Computed values

1. delafossite ScCuO2 in R-3m, -2.4% uniaxial strain along [1-100]: HSE06 calculated band-gap energy 3.51 eV; vs expt.: unstrained ScCuO2 (3-layer polytype, R-3m): optical gap = 3.88 eV (powder, UV-vis absorption spectra)
2. Ga3AlN3Sb in Cm, biaxially strained by +1.2% in the (001) plane: HSE06 (remark: doubtful) calculated band-gap energy 0.33 eV
3. NaInH4 in Cmcm: HSE06 calculated band-gap energy 5.22 eV
4. ordered Mg0.25Zn0.75Se0.25Te0.75 in R3m: HSE06 calculated band-gap energy 2.31 eV
5. ordered RhCd0.5Hg1.5 in Cmmm, uniaxially strained by -3% along [010]: HISS+SOC calculated band-gap energy 0.00 eV
6. WZrSi2 in P21/m, lattice parameters set to WTiSi2 values: HSE06 calculated band-gap energy 0.00 eV
7. Ba2H3Br in P-3m1, +4.5% shear strain between [11-20] and [1-100]: PBE0 calculated band-gap energy 3.79 eV
8. ordered Sr0.5Ca0.5Cl2 in Cmmm: ωB97X calculated band-gap energy 11.25 eV
9. Ta2W2S7Se in P3m1: LDA calculated band-gap energy 0.00 eV
10. SrO in P63/mmc: DD-r2SCANH calculated band-gap energy 5.78 eV; vs expt.: SrO (phase not stated): band gap = 5.7 eV (indirect, approximate)
11. Cs2PtH2 in I4/mmm: HLE17 calculated band-gap energy 2.44 eV
12. Cd2AlNO2 in Cmc21: PBE0 calculated band-gap energy 2.65 eV
13. CsAuMgTe2 in Cmme: HSE06 calculated band-gap energy 2.87 eV
14. 1T-TiS2: HSE06+D3(BJ) calculated band-gap energy 0.39 eV; vs expt.: band gap = 0.17 eV (1T)
15. SrO2 in P42/mnm: DSH calculated band-gap energy 7.29 eV
16. HfSnSe4 in P-1: rVV10 calculated band-gap energy 0.00 eV
17. La2CCl2 in P-3m1, lattice parameters set to Gd2CCl2 values: HSE06+D3(BJ) calculated band-gap energy 0.67 eV
18. Ba4BiTe2Br in I4/mmm: B1WC calculated band-gap energy 1.14 eV
19. GaAl3AsSb3 in P3m1, -1.2% uniaxial strain along [0001]: HSE06 calculated band-gap energy 0.27 eV
20. MgZnO2 in R-3m, +1.6% uniaxial strain along [0001], other dimensions held: HSE06 calculated band-gap energy 3.91 eV; vs expt.: Mg0.5Zn0.5O (alloy): band gap = 4.5 eV (film)
21. Ba2GeS4 in P21/m: HSE06 calculated band-gap energy 3.56 eV
22. K2SbBr5 in C2: HSE06 calculated band-gap energy 2.51 eV
23. GeBiF5 in C2/c: PBEsol+D3(BJ) calculated band-gap energy 2.82 eV
24. AgCd2AlO4 in I-42m: r2SCAN calculated band-gap energy 0.28 eV
25. L10 MnPd in P4/mmm, -0.75% uniaxial strain along [110]: HSE06 calculated band-gap energy 0.00 eV
26. 1T-HfS2 in P-3m1, +3.6% uniaxial strain along [1-100]: HSE06+D3(BJ) calculated band-gap energy 1.83 eV; vs expt.: unstrained HfS2 (1T layered, P-3m1): band gap = 2.0 eV
27. V2NiSi2 in P4/mbm, lattice parameters set to Ti2NiSi2 values: WC calculated band-gap energy 0.00 eV
28. TiNbAs in P4/nmm: PBEsol calculated band-gap energy 0.00 eV
29. ScZrTi2P2 in I4mm: HSE12s calculated band-gap energy 0.00 eV
30. CuAu-ordered Ga0.5Al0.5N in P-4m2, under 6 GPa: HSE06 calculated band-gap energy 4.41 eV
31. MnS in Cmc21: HSE06 calculated band-gap energy 3.53 eV
32. AgInSeTe in R3m: HSE06 (remark: doubtful) calculated band-gap energy 0.27 eV